Calculated properties

Formula & Space group & Case & observed & Method & Result \\
\hline
Cs$_{4}$ClI$_{3}$ & Cmmm, #65 & - & - & r²SCAN & lattice parameter along the a axis 10.77 Å; unit-cell edge length b 15.20 Å; c 5.369 Å \\
Ba$_{2}$MgAg$_{3}$Zn$_{4}$ & P$\bar{4}$m2, #115 & - & - & r²SCAN & lattice parameter along the a axis 4.534 Å; c 11.58 Å \\
PtTe2 & P-3m1 & - & a = 4.025, c = 5.224 Å (trigonal 1T (CdI2 type), single crystal, X-ray diffraction) & PBEsol & lattice parameter along the a axis 4.045 Å; c 5.149 Å \\
Ti$_{2}$NiSi$_{2}$ & P4/mbm, #127 & - & - & r²SCAN & lattice parameter along the a axis 5.964 Å; c 3.861 Å; theoretical density 5.093 g/cm³; average nearest-neighbor distance 2.398 Å; mean bond length at the Ti site for 15-fold coordination 2.858 Å \\
MgSc$_{4}$PdCu$_{2}$ & R$\bar{3}$m, #166 & gold at the palladium position ($\mathrm{Au_{Pd}}$), 1 in 4 & - & r²SCAN & lattice parameter along the a axis 4.713 Å; c 23.30 Å; average nearest-neighbor distance at the 8-coordinate dopant site 2.857 Å; relative change in mean atomic volume 0.599 % \\
Sc3FeSi3 & C2/m & Hf substituting for Sc (10-fold site), 1 in 18 & - & r²SCAN & lattice parameter along the a axis 9.845 Å; unit-cell edge length b 3.961 Å; c 12.76 Å; average nearest-neighbor distance at the 10-coordinate dopant site 2.825 Å; relative change in mean atomic volume -0.243 % \\
Y3NiAl3Ge2 & P31m & Ga substituting for Ge, 1 in 6 & - & r²SCAN & lattice parameter along the a axis 6.931 Å; c 4.173 Å; average nearest-neighbor distance at the 9-coordinate dopant site 2.886 Å; relative change in mean atomic volume 0.112 % \\
Nb$_{3}$WMo$_{2}$ & Cm, #8 & - & - & r²SCAN & lattice parameter along the a axis 10.23 Å; unit-cell edge length b 3.213 Å; c 6.435 Å; theoretical density 10.82 g/cm³; average nearest-neighbor distance 2.753 Å; ∠(a, c) of the conventional cell 108.4 degrees \\
TaWC2 & P-6m2 & - & - & r²SCAN & lattice parameter along the a axis 2.972 Å; c 11.43 Å; theoretical density 14.78 g/cm³; average nearest-neighbor distance 2.210 Å; minimum nearest-neighbour distance 2.186 Å \\
Ti$_{2}$Nb$_{2}$GaC$_{3}$ & P6$_{3}$/mmc, #194 & - & - & r²SCAN & lattice parameter along the a axis 3.123 Å; c 23.55 Å \\
AgSbS$_{2}$ (silver antimony sulfide) & P2/c, #13 & - & AgSbS2 (miargyrite, C2/c): density = 5.25 g/cm³ & HSE06 & lattice parameter along the a axis 5.647 Å; unit-cell edge length b 5.788 Å; c 12.19 Å; theoretical density 5.436 g/cm³; average nearest-neighbor distance 2.500 Å; ∠(a, c) of the conventional cell 115.7 degrees \\
MgScPt & P$\bar{6}$2m, #189 & - & - & r²SCAN & lattice parameter along the a axis 7.060 Å; c 3.938 Å; theoretical density 7.748 g/cm³; average nearest-neighbor distance 2.735 Å; minimum nearest-neighbour distance 2.651 Å \\
Ta$_{3}$WO$_{6}$ & R3, #146 & vanadium at the tantalum position (site 3 of 3), 1 in 12 & - & r²SCAN & lattice parameter along the a axis 4.882 Å; c 16.45 Å; average nearest-neighbor distance at the 6-coordinate dopant site 2.119 Å; relative change in mean atomic volume 0.547 % \\
Al$_{6}$NAsSb$_{4}$ & C2, #5 & bismuth at the antimony position ($\mathrm{Bi_{Sb}}$) (site 1 of 4), 1 in 16 & - & r²SCAN & lattice parameter along the a axis 5.785 Å; unit-cell edge length b 17.19 Å; c 5.804 Å; average nearest-neighbor distance at the 4-coordinate dopant site 2.653 Å; relative change in mean atomic volume 0.354 % \\
SnPtS$_{3}$Te & Cm, #8 & - & - & r²SCAN+D3(BJ) & lattice parameter along the a axis 24.93 Å; unit-cell edge length b 3.691 Å; c 6.393 Å \\
Ru$_{7}$Rh$_{5}$ & P3m1, #156 & - & - & r²SCAN & lattice parameter along the a axis 2.707 Å; c 25.69 Å \\